In experiments on LuIr2 (Fd-3m), a = 7.46 Å (diffraction). With rev-vdW-DF2, we obtain for LuIr2 (space group Fd-3m) a lattice constant a of 7.475 Å.
Calculations on Cd2SiO4 (space group Fddd) with HSE06+D3 yield a calculated least direct gap of 3.43 eV.
With RPBE, we obtain for monoclinic Ga2BaGe2O8 (space group P2_1/c, #14) a lattice constant a of 8.979 Å, a lattice constant b of 10.188 Å, a lattice constant c of 9.650 Å and a cell angle β of 90.36 degrees.
With r2SCANh, we obtain for 211 MAX phase AlTa2C a volume of 14.2 Å³/atom.